Simulation summary

The (010) surface plane of orthorhombic TaWGe2Si2 (space group Amm2) (slab thickness = 7.0 Å) was studied in LDA, where its vacuum work function equals 4.59 eV. A neutral gallium-on-tellurium antisite in a sheet of GaTe (gallium(II) telluride) (36 atoms per supercell) was studied in PBEsol (remark: doubtful), where its vacuum work function equals 4.70 eV. Within PBE, a (001) thin film of Ta2WSi6 (~13 Å thick ({0001} of the parent hexagonal lattice), outermost Ta replaced by Hf) is found to have a vacuum work function of 3.39 eV. Measurements on ZrC (Fm-3m) find a work function of 3.8 eV. Within PBE, the (001) surface of rock-salt ZrC (space group Fm-3m) (4.7 Å film) (remark: doubtful) is found to have a vacuum work function of 3.04 eV. Within LDA, the (11-20) surface plane of hexagonal Cr2SbTe (space group P-6m2) (slab thickness = 8.0 Å) is found to have a vacuum work function of 4.53 eV. Within PBE, the (110) surface plane of tetragonal CoNi4Al5 (space group P4/m) (slab thickness = 18.3 Å) is found to have a vacuum work function of 4.26 eV. Within PBEsol, the (110) surface plane of tetragonal Zr2PtCu (space group P4/mmm) (slab thickness = 9.4 Å) is found to have a vacuum work function of 3.79 eV. A (100) thin film of Pt2GeSi (~7 Å thick, indexed on the ordered crystal's axes, outermost Ge replaced by Ta) was studied in HSE03 (remark: doubtful: this k-mesh is coarse for a metal), where its vacuum work function equals 4.42 eV. As measured, the (0001) surface of Ti (P63/mmc) has a work function of 4.45 eV ((0001) face). Within r2SCAN, the (0001) surface plane of α-titanium (slab thickness = 20.9 Å) is found to have a vacuum work function of 4.55 eV. A two-dimensional (2D) nanosheet of rhombohedral WSTe (space group R3m) (4L) was studied in PBE+D3(BJ) (remark: doubtful), where its vacuum work function equals 3.05 eV. The (001) surface of CaBi2 (space group Cmcm) (11.3 Å film) was studied in LDA, where its vacuum work function equals 4.13 eV. Within r2SCAN, the (100) surface plane of orthorhombic WMoN2 (space group Imm2) (slab thickness = 7.2 Å) is found to have a vacuum work function of 4.48 eV. Within LDA, the (100) surface plane of monoclinic TiZnTe4 (space group P2/m) (slab thickness = 5.9 Å) is found to have a vacuum work function of 5.37 eV. When HfC (Fm-3m) is measured, the work function is 4 eV. The (110) surface plane of B1 hafnium monocarbide (slab thickness = 19.4 Å) was studied in LDA, where its vacuum work function equals 3.88 eV. The (11-20) surface plane of trigonal WSiC2 (space group P3m1) (slab thickness = 9.3 Å) was studied in PBEsol, where its vacuum work function equals 4.62 eV. The (101) surface of AlIn (space group P4/mmm) (12.9 Å film) was studied in LDA, where its vacuum work function equals 4.19 eV. The (010) surface plane of orthorhombic MoP2 (molybdenum diphosphide) (space group Cmc21) (slab thickness = 5.6 Å) was studied in r2SCAN, where its vacuum work function equals 4.91 eV. Within PBEsol, the (100) surface plane of orthorhombic MnCoSi (space group Pnma) (slab thickness = 5.6 Å) is found to have a vacuum work function of 4.09 eV. Within PBE+D3(BJ), a two-dimensional (2D) nanosheet of rhombohedral ScNbPS2 (space group R3m) (3L) (remark: doubtful) is found to have a vacuum work function of 6.31 eV. When HfN (Fm-3m) is measured, the work function is 3.7 eV. The (11-20) surface plane of hexagonal HfN (hafnium mononitride) (space group P63mc) (slab thickness = 6.9 Å) was studied in PBE, where its vacuum work function equals 3.71 eV. Within PBE+rVV10L, the (010) surface plane of orthorhombic WMo (space group Cmmm) (slab thickness = 4.5 Å) is found to have a vacuum work function of 4.60 eV. In the lab, ZrAl3 (phase not stated) shows a work function of 3.31 eV (1400 K, approximate). Within r2SCAN, the (100) surface plane of D023 zirconium trialuminide (slab thickness = 6.0 Å) is found to have a vacuum work function of 4.37 eV. The (110) surface plane of L10 NiPt (space group P4/mmm) (slab thickness = 7.7 Å) was studied in PBE, where its vacuum work function equals 5.26 eV. The (001) surface plane of cubic copper diselenide (slab thickness = 6.0 Å) was studied in PBE, where its vacuum work function equals 5.18 eV. Within PBE, the (001) surface plane of tetragonal CoAl2 (space group I4/mmm) (slab thickness = 12.4 Å) is found to have a vacuum work function of 3.09 eV. Within PBEsol, a (111) thin film of LaH2 (lanthanum dihydride) (~10 Å thick, outermost H replaced by N) is found to have a vacuum work function of 4.08 eV. The (11-20) surface plane of rhombohedral HfZrCN (space group R3m) (slab thickness = 4.9 Å) was studied in PBE, where its vacuum work function equals 3.34 eV. The (010) surface plane of monoclinic TaNbP2 (space group Pc) (slab thickness = 4.7 Å) was studied in PBEsol, where its vacuum work function equals 4.66 eV. Measurements on NiSi2 (Fm-3m) find a work function of 5.03 eV. Within PBE, the (111) surface plane of CaF2-type nickel disilicide (slab thickness = 18.7 Å) is found to have a vacuum work function of 4.53 eV. Within PBE, the (10-10) surface plane of NiAs-type vanadium phosphide (slab thickness = 8.0 Å) is found to have a vacuum work function of 4.77 eV. In experiments on Cd (P63/mmc), the work function is 4 eV (photoelectric). Within PBEsol+SOC, the (0001) surface plane of hcp cadmium metal (space group P63/mmc) (slab thickness = 22.6 Å) is found to have a vacuum work function of 3.95 eV. Within PBE, the (11-20) surface plane of hexagonal Sb2InP3 (space group P-6m2) (slab thickness = 4.7 Å) is found to have a vacuum work function of 4.66 eV.